| Compound | Symmetry | System | Theory | Result | expt. |
|---|---|---|---|---|---|
| half-Heusler titanium nickel stannide | - | - | r2SCAN | atomic volume 17.2 Å³ per atom | volume = 17.47 Å³/atom (diffraction) |
| orthorhombic potassium manganate(VII) | Pnma, orthorhombic | temperature: 800 | PET-MAD | average coefficient of linear thermal expansion between 300 K and 800 K from MD simulations using a universal machine-learning potential 78.8 ppm/K; axial CTE anisotropy α_max − α_min (300–800 K, universal MLIP MD) 118.1 ppm/K | - |
| cubic W6OsGa | Pm-3, cubic | - | r2SCAN | net magnetic moment μ 0.00 μB per atom | - |
| hexagonal CuTaSe2 | P63mc, hexagonal | - | r2SCAN | crystallographic density Dx 8.97 g/cc; energy above the convex hull of competing phases 105 meV/atom; cohesive energy (E_coh) 4.81 eV per atom | - |
| tetragonal SrCuN | I4/mmm, tetragonal | - | HSE06 | net magnetic moment μ 0.00 μB per atom | - |
| Ta2W | Fd-3m | - | PBE | atomic volume 18.1 Å³ per atom | - |
| tetragonal Ba2Nb5O8 | P4/mmm, tetragonal | - | r2SCAN | net magnetic moment μ 0.00 μB per atom | - |
| ScHf2Fe6 | I41/amd | - | r2SCAN | calculated Eg 0.00 eV | - |
| Cd2B2O5 | P-1 | - | PBE | atomic volume 12.2 Å³ per atom | volume = 11.68 Å³/atom (293 K, diffraction) |
| La2VReO6 | P21/c | - | r2SCAN | net magnetic moment μ 0.00 μB per atom | - |
| hexagonal CsHgAs | P63/mmc, hexagonal | - | HSEsol | formation energy from the elements -0.43 eV per atom | - |
| rhombohedral Li2ReO3 | R-3c, rhombohedral | - | r2SCAN | net magnetic moment μ 0.00 μB per atom | - |
| orthorhombic BiIrSe2S | Pnma, orthorhombic | - | r²SCAN with spin-orbit coupling | VBM spin splitting (r2SCAN) 0.000 meV; Rashba spin-orbit coupling strength at the top of the valence band in r2SCAN 0.00 eV Å; r2SCAN spin splitting at the conduction band minimum 0.000 meV; CBM Rashba splitting parameter calculated with r²SCAN 0.00 eV Å; valley splitting at the valence band maximum (r2SCAN) 0.000 meV | - |
| AlHTe | Cmc21 | - | r2SCAN | crystallographic density Dx 3.63 g/cc; cohesive energy (E_coh) 3.04 eV per atom | - |
| orthorhombic LiRuGe | Pnma, orthorhombic | - | r2SCAN | atomic volume 14.3 Å³ per atom | - |
| tetragonal Cr2NiBe2 | I4/mmm, tetragonal | - | r2SCAN | crystallographic density Dx 5.57 g/cc; energy above the convex hull of competing phases 177 meV/atom; cohesive energy (E_coh) 3.93 eV per atom; electronic DOS g(EF) 0.47 per eV per atom | - |
| K2W3Mo3Se6 | P-6 | - | r2SCAN | crystallographic density Dx 7.01 g/cc; energy above the convex hull of competing phases -3 meV/atom; cohesive energy (E_coh) 4.86 eV per atom | - |
| MgB2O4 | P21/c | - | PBE0 | calculated Eg 7.82 eV | - |
| monoclinic Li2Mn3O6 | C2/m, monoclinic | - | r²SCAN+U | formation energy from the elements -2.06 eV per atom | - |
| tetragonal Ba2ThSe6 | I41/amd, tetragonal | - | r²SCAN+rVV10 | crystallographic density Dx 6.09 g/cc; energy above the convex hull of competing phases 20 meV/atom; cohesive energy (E_coh) 4.79 eV per atom | - |
| orthorhombic vanadium(IV) oxide | Pca21, orthorhombic | - | r²SCAN+U | energy change from FM to the most stable non-FM ordering 20.2 meV per magnetic atom | - |
| tetragonal CuBeS2 | I-42d, tetragonal | - | PBE | shear modulus G 20 GPa; modulus of elasticity 55 GPa | - |
| Au3TeI | R3m | - | HSE06 | calculated Eg 3.34 eV | - |
| monoclinic CsAuSe3 | C2/c, monoclinic | - | r²SCAN+rVV10 | net magnetic moment μ 0.00 μB per atom | - |